NaIn intermetallic (No. 227), +2.4% (001) biaxial strain by MACE-MPA-0 (machine-learned potential) (remark: without LO-TO splitting) → maximum zone-center phonon frequency (no LO-TO splitting) 158 cm^-1
Cu2O (Pn-3m) by PBEsol → wavenumber of the lowest-lying optical phonon at the Brillouin zone centre (negative if imaginary) 64.60 cm^-1
tantalum zirconium carbide (TaZrC2) (No. 141) by r²SCAN → ΔE_f -0.9 eV atom⁻¹
SrZnSbF (No. 129) by PET-OMAD-S (machine-learned potential) (remark: without LO-TO splitting) → maximum zone-center phonon frequency (no LO-TO splitting) 254 cm^-1
CaCuP (P63/mmc) by PW91 (remark: doubtful) → D(E) averaged from about 0.2 eV below to about 0.2 eV above E_F 0.095 states/eV per atom
CoPtNiAl3 intermetallic (No. 99), fixed IrPtNiAl3 cell by LDA → D(E) averaged from about 0.2 eV below to about 0.2 eV above E_F 0.545 states/eV per atom, spin polarization P close to the Fermi level 5.16 %, largest on-site spin moment 0.236 μ_B
smithsonite (ZnCO3) (R-3c), at 10 GPa by PBEsol → relative volume variation -6.601 %
strontium zinc nitride (Sr2ZnN2) (No. 139), at a pressure of 20 GPa by PBEsol → wavenumber of the lowest-lying optical phonon at the Brillouin zone centre (negative if imaginary) 97.01 cm^-1, κ_l,avg (300 K) 15.71 W/(m K), basal-plane (⊥ c) lattice thermal conductivity at T = 300 K 14.43 W/(m K), c-axis lattice thermal conductivity at 300 K 18.27 W/(m K), mean κ_lat of the monoisotopic crystal at T = 300 K 16.20 W/(m K)
GeSiC2 (No. 115), +1% (100) biaxial strain by PBEsol → unit cell dimension c 4.497 angstrom, mass per unit volume 4.595 g/cm3, mean nearest-neighbour distance 1.922 angstrom, shortest bond length from Ge to its first coordination sphere 1.973 angstrom, maximum first-shell Ge–neighbour separation r_max 1.982 angstrom, ε_⊥ (normal to the (100) plane) -0.316 %
L12 AuCu3, at a pressure of 12 GPa by SCAN → D(E) averaged from about 0.2 eV below to about 0.2 eV above E_F 0.247 states/eV per atom
rutile SnO2, -1.5% (001) biaxial strain by MS2 → conduction-band effective mass 0.19 mₑ [experimental value: unstrained SnO2 (P42/mnm): electron mass = 0.3 m_e (density-of-states)]
CuAgAl2S4 (I-4) by PBEsol → ΔE_f -0.8 eV atom⁻¹
titanium aluminum nitride (TiAlN2) (No. 123) by r²SCAN → D(E) averaged from about 0.2 eV below to about 0.2 eV above E_F 0.260 states/eV per atom, ⟨v_F⟩ 6.557 10⁵ m/s
alpha-Sn (Fd-3m), +1.5% biaxial strain in the (001) plane by PET-OMAD-S (machine-learned potential) → energy relative to the unstrained structure 2.617 meV per atom, mean in-plane normal stress in the tension-positive convention 0.775 GPa
B2NAs (P-4m2), +2% biaxial strain in the (100) plane by PBEsol → cell volume per atom 10 Å³ per atom
cristobalite-like BPO4, at a pressure of 4 GPa by MACE-MPA-0 (machine-learned potential) → cell volume per atom 10 Å³ per atom [experimental value: BPO4 (I-4) at ambient pressure: volume = 10.38 Å³/atom (diffraction)]
TaPd2 intermetallic (No. 71) by PBEsol → ΔE_f -0.5 eV atom⁻¹
TiRuCN (P3m1) by MACE-MPA-0 (machine-learned potential) → cell volume per atom 10 Å³ per atom
YZnPb (F-43m), on the lattice of YAuPb by PBEsol → mean nearest-neighbour distance 2.917 angstrom, average of the 8 shortest interatomic distances from the Zn site 2.917 angstrom
defect chalcopyrite CdIn2Se4 (I-4) by PBEsol+D3 → conduction-band effective mass 0.10 mₑ [experimental value: CdIn2Se4 (phase not stated): electron mass = 0.15 m_e]
AlBN2 (No. 115) by LDA → cell volume per atom 8 Å³ per atom
B2 CoAl (No. 221) by PBEsol → stiffness matrix element C44 155.0 GPa, Poisson's ratio (Voigt–Reuss–Hill average) 0.246, polycrystalline longitudinal sound velocity 7.479 km/s, aggregate shear-wave velocity V_S 4.342 km/s, Debye temperature from elastic constants 640.8 K [experimental value: Debye temperature = 630 K (calorimetric, adiabatic low-temperature calorimetry)]
Li2SiN2 (No. 139) by HSE06 → calculated minimum direct band gap 2.780 eV
TaMoC2 (P-3m1) by PBEsol → ΔE_f -0.1 eV atom⁻¹